Calculated properties

With PET-OMat-S (machine-learned potential), we obtain for C2 Na2 Pd1 [#164] (under biaxial strain of -1.2% in the (0001) plane) an elastic strain energy of 1.231 meV atom⁻¹ and an average in-plane normal stress (+ tensile, − compressive) of -0.907 GPa.
With RPBE+D3, we obtain for Ag1 Au4 La2 Pb1 [#166] (remark: doubtful: it includes the strain energy of another functional's geometry) a formation energy from the elements of -0.7 eV atom⁻¹.
With GGA-PBE, we obtain for Bi2 Gd1 Y1 [#166] (using the GdYSb$_{2}$ cell parameters) (remark: doubtful: the average over energy may be far from the value at the Fermi level itself, and can even change the other way) a density of states within about 0.2 eV of the Fermi energy of 0.180 states/eV per atom, an avg. Fermi velocity v$_{F}$ of 5.341 10⁵ m/s and a DOS spin polarization near E$_{F}$ of -7.41 %.
Calculations on Cd2 Se4 Te1 Zn3 [#44] (under biaxial strain of +1.5% in the (001) plane) with revPBE yield an elastic strain energy of 2.022 meV atom⁻¹ and an average in-plane normal stress (+ tensile, − compressive) of 0.726 GPa.
With HSE06@PBE, we obtain for an atomically thin sheet of S1 Se1 Zr1 (under an in-plane biaxial strain of -1.5%) a calculated minimum direct band gap of 2.335 eV.
With PET-OMAD-S (machine-learned potential), we obtain for C1 N3 Nb2 Ta2 [#139] (under biaxial strain of +1.5% in the (001) plane) an elastic strain energy of 10.32 meV atom⁻¹ and an average in-plane normal stress (+ tensile, − compressive) of 9.847 GPa.
Calculations on ZrN [P63/mmc] (+3% biaxial strain in the (0001) plane, other dimensions held) with GGA-PBEsol (remark: doubtful) yield an avg. Fermi velocity v$_{F}$ of 4.498 10⁵ m/s.
With GGA-PBE, we obtain for ScFeGe [P-62m] a density of states within about 0.2 eV of the Fermi energy of 1.020 states/eV per atom, a DOS spin polarization near E$_{F}$ of -48.36 % and a max. atomic spin moment m$_{s}$ of 2.005 μ_B. Measurements on it find an ordered moment of 0.53 μB (hexagonal Fe2P-type, single crystal, for Fe, 4 K, single-crystal neutron diffraction).